Calculations on Li7SbO6 (R3) with DFT-r2SCAN yield an E_form of -2.07 eV/atom. Calculations on AgFe2SbTe4 (Fmm2, no. 42) with r2SCAN+rVV10 (remark: not the ground state) yield a magnetization M of 0.91 μB/atom. With r2SCAN-L, we obtain for BaCu2As2 (P4/nmm, no. 129) (remark: doubtful: it includes the strain energy of another functional's geometry) an E_form of -0.57 eV/atom. Experimentally, C4H16Cl4FeN2 (P21/c) at ambient pressure has a volume of 11.92 Å³/atom (173 K, diffraction). With rVV10, we obtain for C4H16Cl4FeN2 (P21/c, no. 14) (at 1.5 GPa) a mean atomic volume of 10.1 Å3/atom. Calculations on Cu4Si (I4/m, no. 87) with PET-OMat-S (machine-learned potential) yield a lowest optical phonon frequency at Γ (imaginary shown as negative) of 116.2 cm-1. Calculations on HgTe (mercury telluride) (F-43m, no. 216) (-1% biaxial strain in the (110) plane) with r2SCAN-L yield an E_strained − E_unstrained of 1.179 meV/atom and an average of the two in-plane principal stresses (tension taken as positive) of -0.561 GPa. Calculations on WPBi (I4/mmm, no. 139) with DFT-HSE06 yield a near-Fermi-level density of states (DOS, window half-width ≈ 0.2 eV) of 0.452 states/eV per atom. With OFR2, we obtain for VSn2PtS8 (P2/m) (-3.6% uniaxial strain along [100], other dimensions held) a near-Fermi-level density of states (DOS, window half-width ≈ 0.4 eV) of 0.293 states/eV per atom, a degree of spin polarisation around E_F of 55.46 % and a maximum atom-resolved spin moment of 1.159 μ_B.